Calculated properties

SnSi23O48 [Cmmm, orthorhombic] by r2SCAN => compression modulus 303 GPa
Zr2Cr2SiO12 [Pbcn, orthorhombic] by HSE06 => calculated energy band gap 3.19 eV
AlMgAgS3 [C2221, orthorhombic] by r2SCAN+rVV10 => mean atomic volume 21.6 Å3/atom
Rh2YK3Te6 [C2/m, monoclinic] by r2SCAN+rVV10 => E_f -0.95 eV atom⁻¹
CsKPtTe2S [P21/m] by r2SCAN+rVV10 => E_f -0.88 eV atom⁻¹
Nb2BC [Cmcm, orthorhombic] by r2SCAN+rVV10 => modulus of elasticity in shear 173 GPa, Young's modulus of elasticity 429 GPa
Ta2PdO7 [C2/c, monoclinic] by r2SCAN => magnetic moment 0.00 μB per atom
Sn2Zn3Na2S8 [P-4, tetragonal] by r2SCAN => magnetic moment 0.00 μB per atom
Ni15Mg8CuO24 [Cm, monoclinic] by r2SCAN+U => compression modulus 195 GPa
Ga2Pt3Er(0001) surface [P63/mmc, hexagonal] by RPBE (remark: on (0001), nearest to Ga and Pt) => RPBE activation energy for CO2 dissociation from the gas phase 1.74 eV, E_ads(dissociated CO2, adjacent fragments, RPBE) 1.25 eV, RPBE transition-state energy for CO2 dissociation 1.74 eV
ordered Mg0.75Cd0.25Te [P-43m, cubic], antimony dopant on a tellurium site by the study of a defect (r2SCAN+rVV10, along one configuration coordinate) => room-temperature linewidth of the acceptor emission band 0.34 eV, defect Huang-Rhys factor S 15.6
PdRe3Ti4 [P4/mmm, tetragonal] by r2SCAN => modulus of elasticity in shear 89 GPa, Young's modulus of elasticity 236 GPa
Mo7OsPr4Li4O32 [P1, triclinic] by r2SCANh (remark: 4f levels left out) => calculated band gap including spin-orbit coupling 1.66 eV
eta2-AlCu [C2/m, monoclinic] by r2SCAN => mean atomic volume 13.7 Å3/atom [measured: volume = 14.03 Å³/atom (diffraction)]
LiB22N22 [C2/m, monoclinic] by r2SCAN+D4 => compression modulus 145 GPa
Al6MgCs4F24 [R-3m, rhombohedral] by HSE06 => calculated energy band gap 9.00 eV
Zn2Ni3Ge4(0001) surface [P-3m1, trigonal], nonmagnetic calculation by r2SCAN => workfunction 4.90 eV
TlNb8Hf4Si12Sb8Te4 [I4/mmm, tetragonal] by r2SCAN+rVV10 => mean atomic volume 19.7 Å3/atom
MnHfAs2 [P3m1, trigonal] by r2SCAN => mean atomic volume 22.0 Å3/atom
Bi2Ge3Te6 [P63mc, hexagonal] by optB86b-vdW => calculated energy band gap 0.00 eV [measured: Bi2Ge3Te6 (R-3m): band gap = 0.24 eV (0 K)]
CuBaSi(011) surface [Immm, orthorhombic] by r2SCAN => specific surface energy 0.50 J m-2
FeRbAs2O7 [P21/c, monoclinic] by r2SCAN+U => magnetic moment 0.00 μB per atom
MoInSr2O5N(130) surface [Cmc21, orthorhombic] by r2SCAN => specific surface energy 0.55 J m-2
CdMg8Na7OF23(101) surface [Pm, monoclinic] by r2SCAN => specific surface energy 0.69 J m-2